Calculations on barium indium tantalate (space group P4/mmm) (-1.5% biaxial strain in the (110) plane, other dimensions held) with HSE06@PBE yield a theoretical bandgap energy of 2.1 eV.

Calculations on niobium phosphide (space group I41md) (+1% biaxial strain in the (001) plane, other dimensions held) with HSEsol+SOC yield a theoretical bandgap energy of 0.0 eV. Measurements on unstrained NbP (I41md) find a band gap of 0 eV (a metal, no gap).

Calculations on Nb2Hf2ZrN5 (space group Imm2) (on the lattice of ZrTi2Nb2N5) with DFT-r2SCAN yield a theoretical bandgap energy of 0.0 eV.

Calculations on VTaC2 (space group R-3m) (+2.25% uniaxial strain along [0001]) with DFT-PBE yield a theoretical bandgap energy of 0.0 eV.

Calculations on In4PAs3 (space group Cmm2) (+2.4% biaxial strain in the (100) plane) with HSEsol (remark: doubtful: the step to a band edge, which was taken from another method's bands, may not hold here) yield a theoretical bandgap energy of 0.0 eV.

Calculations on Cu2Ni2Co (space group I4/mmm) with revPBE yield a theoretical bandgap energy of 0.0 eV.

Calculations on inverse spinel SnCo2O4 (space group Imma) with HSE03 (remark: not the ground state) yield a theoretical bandgap energy of 1.9 eV.

With revPBE, we obtain for GaAl2InS6 (space group R3) (+2.4% biaxial strain in the (11-20) plane) a theoretical bandgap energy of 1.7 eV.

Calculations on FeAg2LuO4 (space group C2/m) with WC yield a theoretical bandgap energy of 0.2 eV.

Calculations on Li2HOI (space group Pnma) (+1.8% shear strain between [100] and [010]) with DFT-PBEsol yield a theoretical bandgap energy of 4.2 eV.

With DFT (LDA), we obtain for iron (space group Im-3m) (spins alternating (001) planes) a theoretical bandgap energy of 0.0 eV. When Fe (Im-3m) is measured, the band gap is 0 eV (a metal, no gap).

Calculations on BaMnAsBi (space group I-4m2) (on the lattice of BaMnSbBi) with DFT-HSE06 (remark: doubtful: the step to a band edge, which was taken from another method's bands, may not hold here) yield a theoretical bandgap energy of 0.6 eV.